{"formula": "LuScAsTe", "sg": "R3m", "xc": "AM05", "volume [Å³/atom]": 23.3}
{"formula": "Li₂SiSeS₂", "sg": "Cc", "xc": "PBEsol", "remark": "doubtful", "electron effective mass [m_e]": 0.47}
{"formula": "InGa2TeSe2", "sg": "P3m1", "xc": "r2SCAN+D3(BJ)", "lowest optical phonon at the zone centre (negative if imaginary) [cm⁻¹]": 14.71}
{"formula": "Ti₄AuC₂S", "sg": "P6̄m2", "xc": "PBEsol", "remark": "without LO-TO splitting", "highest zone-center phonon [cm-1]": 630}
{"formula": "LaSc₂H₃At₆", "sg": "Cm", "xc": "DD-RSH-CAM", "calculated smallest direct gap [eV]": 3.346}
{"formula": "ordered Rb₀.₅K₀.₅ZnP", "sg": "P3̄m1", "xc": "r2SCAN", "formation energy [eV/atom]": -0.57}
{"formula": "tungsten tin oxide (WSnO₄)", "sg": "Cmmm", "xc": "optB88-vdW", "density of states within about 0.4 eV of the Fermi level [states/eV per atom]": 0.487}
{"formula": "Bi₃SbO₈", "sg": "P1̄", "xc": "r2SCAN+D3(BJ)-ATM", "electron effective mass [m_e]": 0.94}
{"formula": "gold iodide (AuI)", "sg": "P3̄m1", "xc": "vdW-DF3-opt1", "volume [Å³/atom]": 30.0, "experimental value": "AuI (P42/ncm): volume = 32.48 Å³/atom (diffraction)"}
{"formula": "zinc antimonide (ZnSb₂)", "sg": "Pna2₁", "xc": "HSEsol+SOC", "calculated band gap [eV]": 1.16}
{"formula": "titanium molybdenum selenide (TiMo₂Se₆)", "sg": "P3m1", "xc": "r2SCAN+D3(BJ)", "density of states within about 0.2 eV of the Fermi level [states/eV per atom]": 0.160}
{"formula": "Au₂GeS₃", "sg": "Cmc2₁", "xc": "r2SCAN", "density [g/cm³]": 6.280, "mean distance to the nearest neighbour [Å]": 2.259, "lattice constant b [Å]": 7.909, "lattice constant c [Å]": 6.095, "mean distance from the Au site to its 4 nearest neighbours [Å]": 2.685}
{"formula": "LaHCl2", "sg": "R3m", "xc": "optB88-vdW", "volume [Å³/atom]": 22.6}
{"formula": "SbAlB₂P₄", "sg": "Pm", "xc": "PBEsol", "calculated band gap [eV]": 0.00}
{"formula": "ferroelectric LiNbO₃", "xc": "PET-OMAD-S (machine-learned potential)", "elastic constant C44 [GPa]": 60.85, "Poisson's ratio (Hill average)": 0.243, "longitudinal speed of sound in a polycrystal [km/s]": 6.566, "transverse speed of sound in a polycrystal [km/s]": 3.826, "elastic Debye temperature [K]": 576.7, "experimental value": "C44 = 60 GPa (single crystal), Poisson's ratio = 0.25, longitudinal speed of sound = 6.57 km/s (acoustic velocity for backward Brillouin scattering), transverse speed of sound = 3.57 km/s, Debye temperature = 569.2 K (293 K, from elastic constants, Hill average from single-crystal elastic constants, resonance)"}
{"formula": "Ta-Mo compound TaMo₅", "sg": "Cmmm", "case": "+1% biaxial strain parallel to (001)", "xc": "PBEsol", "remark": "without LO-TO splitting", "highest zone-center phonon [cm-1]": 266}